Formula; Symmetry; Case; Theory; Remark; Result; lab value
hexagonal WSi2; P6_222, no. 180; -; r2SCAN; -; median of the optical transition energies 3.306 eV; -
AuInSTe; R3m, no. 160; -; TASK; doubtful; mean Fermi velocity ⟨v_F⟩ 4.431 10⁵ m/s; -
Fe3Ni; R-3m, no. 166; -; r2SCAN; -; incompressibility 187 GPa; -
C6H4S4; P-1; -; GW (G₀W₀@r2SCAN); -; calculated minimum direct energy gap 3.677 eV; -
Ti3Pd4; I4/mmm, no. 139; -; PBEsol; without LO-TO splitting; highest Γ-point phonon frequency 268 cm^-1; -
La4Au3Li; Pmm2, no. 25; -; SevenNet-0 (machine-learned potential); -; formation enthalpy -0.60 eV atom⁻¹; -
YPt2Sn; P6_3/mmc, no. 194; +1.5% uniaxial strain along [1-100]; r2SCAN; -; average volume per atom 20.3 A^3/atom; -
InSb; P-6m2; on the lattice of InBi; HSE06; doubtful: it relaxed to a cell whose proportions differ from the given one's by over 8%; "DOS within ~0.2 eV of E_F 0.456 states/eV per atom; mean Fermi velocity ⟨v_F⟩ 11.71 10⁵ m/s"; -
In2ScPd3; P4/mmm, no. 123; -; r2SCAN; -; calculated VBM–CBM gap 0.00 eV; -
ordered Ge0.5Sn0.5Te0.25S0.25Se0.5; Cm, no. 8; at 2 GPa; rev-vdW-DF2; -; average volume per atom 24.4 A^3/atom; -
orthorhombic BaSi2; Pnma, no. 62; +3.6% biaxial strain in the (100) plane; HSE06; -; calculated VBM–CBM gap 1.32 eV; unstrained BaSi2 (Pnma): band gap 1.24 eV (diffuse reflectance)
C16H15; P-1, no. 2; at 2 GPa; r2SCAN+D3(BJ); without LO-TO splitting; highest Γ-point phonon frequency 3213 cm^-1; -
Ca2TiO3F2; P4/nmm, no. 129; on the lattice of Sr2TiO3F2; HSE06; -; calculated VBM–CBM gap 3.80 eV; -
Mn2CoPb; F-43m, no. 216; -; rSCAN; -; total magnetic moment per atom 2.25 μB/atom; -
C18H16N4O2; P-1; at 6 GPa; r2SCAN+D3(BJ); -; "length of lattice vector a 4.916 Å; b lattice parameter 6.496 Å; unit cell dimension c 9.561 Å; density 1.842 g/cm^3; mean nearest-neighbour distance 1.151 Å; shortest H–neighbor distance in the first coordination shell 1.075 Å"; C18H16N4O2 (P-1): a = 5.416, b = 7.29, c = 10.426 Å (single crystal, 293 K, single-crystal X-ray diffraction, on the paper's own axes)
ordered Al4.5In1.5N; P-3m1, no. 164; -; WC; -; DOS within ~0.4 eV of E_F 0.345 states/eV per atom; -